Simulation summary

Crystal  Symmetry  System  Theory  Remark  Result  measured
In4Se3S  P3m1  -2% biaxial strain in the (0001) plane  PBE0@PBE  -  calculated minimum vertical band gap 2.142 eV  -
Nb$_2$CAs MAX phase  P6$_3$/mmc  -  LDA  doubtful: it includes the strain energy of another functional's geometry  heat of formation -0.7 eV atom⁻¹  -
PbGe$_3$  P3m1  -  PBE+D3(BJ)  -  DOS within ~0.2 eV of E$_F$ 0.167 states/eV per atom; average Fermi velocity 4.391 10⁵ m/s; Hill shear modulus 25.91 GPa; isotropic Young's modulus in the Voigt–Reuss–Hill (VRH) scheme 64.23 GPa; elastic constant C$_{11}$ 74.82 GPa; elastic constant C$_{12}$ 24.24 GPa  -
Ni$_5$CuSn$_6$  P$\bar{3}$m1  -  PET-OMat-S (machine-learned potential)  -  atomic volume 18 Å³/atom  -
ordered In$_{0.5}$Al$_{0.5}$Sb  P$\bar{4}$m2  (001) plane strained biaxially by -0.75%  GW (G0W0 from PBE)  -  calculated electronic band gap 0.8 eV  -
InGaO$_3$ II  -  -  SevenNet-l3i5 (machine-learned potential)  -  atomic volume 12 Å³/atom  volume 11.42 Å³/atom (diffraction)
MgScGaSnN$_4$  Pm  (100) plane strained biaxially by +3.6%  PW91  -  E$_{strained}$ − E$_{unstrained}$ 23.10 meV per atom; average in-plane stress (σ$_{xx}$ + σ$_{yy}$)/2 (tensile > 0) 6.819 GPa  -
ordered MgGe$_{0.5}$Si$_{0.5}$O$_3$  Cc  (010) plane strained biaxially by -2.4%  PBEsol  -  calculated minimum vertical band gap 3.444 eV  -